First-principles data

At the r2SCAN meta-GGA level, SrLa4Pb2GeBi [C2/m] shows a volume of 34 Å³/atom.
At the r²SCAN+U level, thallium nickel indium oxide (Tl₃Ni₄InO₁₄) [R3̄m] shows a magnetic moment of 0.0 μB/atom.
At the r²SCAN+U level, actinium cobalt niobium oxide (Ac₃Co₂NbO₉) [P2₁/c] shows a volume of 13 Å³/atom.
At the r2SCAN meta-GGA level, CSe₃Th₄ [R3̄m] shows a magnetic moment of 0.0 μB/atom.
At the r²SCAN+rVV10 level, a (102)-oriented defect chalcopyrite zinc selenogallate surface shows a surface energy of 0.7 J/m2.
According to rev-vdW-DF2, cesium barium lanthanum telluride (CsBaLaTe₇) [Cmcm] has a magnetic moment of 0.0 μB/atom.
According to r²SCAN+rVV10, the (130) surface of RaPrCuS3 [Cmcm] (remark: 4f levels left out) has an ionization potential of 3.9 eV.
According to HSEsol, GeSe2 [P42/nmc] has a volume of 25 Å³/atom.
At the r2SCAN meta-GGA level, protactinium cobalt germanide (PaCoGe) [P6₃mc] shows a lattice thermal conductivity in its best direction at 300 K by the Boltzmann equation in r2SCAN of 2.52 W/(m K).
At the AMSET (on r²SCAN's bands) level, SrCd(CN2)2 [R-3m] (wavelength: 248, thickness: 2000, diameter: 50, bias: 3, gap: HSE06, bands: semilocal) shows a mobility of electrons in the photodiode of 14.6 cm²/(V s) and a mobility of holes in the photodiode of 5.5 cm²/(V s).
At the r2SCAN meta-GGA level, titanium niobium aluminum boride (TiNbAlB₆) [P6̄m2] shows a magnetic moment of 0.0 μB/atom.
At the HSE06 hybrid DFT level, bismuth copper selenium oxide [P4/nmm] shows a calculated band gap of 1.2 eV. Experiment gives it a band gap of 0.82 eV (ZrSiCuAs type).
According to r²SCAN+rVV10 with the gap of HSE06, with independent particles, Ga3Ir4As3Se6 [R-3] has a highest principal refractive index at 1550 nm of 4.08.
According to r2SCAN meta-GGA, the (010) facet of Co₅In₁₁ intermetallic [P2/m] has a surface energy of 0.9 J/m2.
According to r²SCAN+rVV10, potassium palladium hydride (K₆PdH₂) [P3̄m1] (remark: the magnetic order is undecided) has a largest atomic moment of 0.03 μB, a magnetisation of 0.01 T and a size of the spin polarisation at Fermi level of 4 %.
According to r²SCAN+U, calcium vanadium oxide (CaVO₃) [Pnma] (remark: without LO-TO splitting) has a highest zone-center phonon of 904 cm-1.
According to HSE06 hybrid DFT, MgSiF6 [P312] (temperature: 300) has a lattice thermal conductivity along c at 300 K by the Boltzmann equation in HSE06 of 10.78 W/(m K).
According to r2SCAN meta-GGA, As₄CaCuLuZn₃ [P3m1] has a calculated band gap of 0.4 eV.
At the r2SCAN meta-GGA level, cesium molybdenum bromide (CsMoBr₄) [P2₁/c] (temperature: 300) (remark: without scattering by spins) shows a lattice thermal conductivity in its best direction at 300 K by the Boltzmann equation in r2SCAN of 0.35 W/(m K), a mean lattice thermal conductivity with one isotope of each element at 300 K by the Boltzmann equation in r2SCAN of 0.24 W/(m K), a lattice thermal conductivity along a at 300 K by the Boltzmann equation in r2SCAN of 0.18 W/(m K), a lattice thermal conductivity along b at 300 K by the Boltzmann equation in r2SCAN of 0.35 W/(m K) and a lattice thermal conductivity along c at 300 K by the Boltzmann equation in r2SCAN of 0.16 W/(m K).
At the r²SCAN+rVV10 level, the (210) surface of CsAu [Fm-3m] shows a surface energy of 0.2 J/m2.
At the r²SCAN+rVV10 level, lithium thallium fluoride (Li₃TlF₆) [R3] shows a density of 5.30 g/cm³, an energy above competing phases of 43 meV/atom and a cohesive energy of 3.95 eV/atom.
At the r2SCAN meta-GGA level, yttrium(III) chloride [R3̄c] shows a volume of 28 Å³/atom. As measured, YCl3 (C2/m) has a volume of 31.05 Å³/atom (diffraction).
According to r2SCAN meta-GGA, Ca₇O₃₉Si₁₆ [P3̄] (remark: without LO-TO splitting) has a highest zone-center phonon of 1242 cm-1.
According to r²SCAN+rVV10, the (101) facet of tantalum tungsten silicide (TaWSi₄) [P4/mmm] has a work function of 5.1 eV.
According to vdW-DF-cx, AsO₃Sc [R3̄] has an exfoliation energy of 13.1 meV/Å².
At the Boltzmann equation in r²SCAN level, O₆RhSbSn [Pc] shows a share of the lattice thermal conductivity that is tunnelling between modes at 300 K by the Boltzmann equation in r2SCAN of 1.59 %, a ratio of the best direction's lattice thermal conductivity to the worst's at 300 K by the Boltzmann equation in r2SCAN of 1.18, a lattice thermal conductivity in r2SCAN at 300 K in the worst direction of 20.9 W/(m K), a mean width of the phonons, as a share of their frequency, at 300 K by the Boltzmann equation in r2SCAN of 0.58 % and a mean lattice thermal conductivity at 300 K by the Boltzmann equation in r2SCAN of 23.32 W/(m K).
At the r2SCAN meta-GGA level, calcium cobalt hydride (Ca₂CoH₆) [Fm3̄m] shows a width of the clear window above the lowest plasmon of 0.00 eV, a chroma C* of 22, a lightness L* of 39, a redness a* of -19, a yellowness b* of 11 and a least plasma energy over polarisations of 0.54 eV.
According to GW (G0W0 from r²SCAN), Cs2CaSnCl6 [P4] (start: r²SCAN) has a calculated band gap of 4.6 eV.
At the r2SCAN meta-GGA level, vanadium beryllium carbide (V₄Be₂C₅) [R3̄m] (remark: the magnetic order is undecided) shows a largest atomic moment of 0.37 μB, a magnetisation of 0.00 T, a size of the spin polarisation at Fermi level of 0.00 % and a lead of parallel spins over the best other order of -3 meV per magnetic atom.
At the HSE06, on the structure from r²SCAN level, lanthanum rhodium oxide (La₃RhO₇) [Cmcm] shows an electronic permittivity in HSE06 of 6.11.
At the vdW-DF3-opt2 level, ruthenium tantalum selenide (RuTa₃Se₈) [Imm2] shows a magnetic moment of 0.0 μB/atom.
At the r²SCAN+rVV10 level, strontium lanthanum bismuth bromide (Sr₇LaBi₆Br₂) [Fm3̄m] shows a volume of 37 Å³/atom.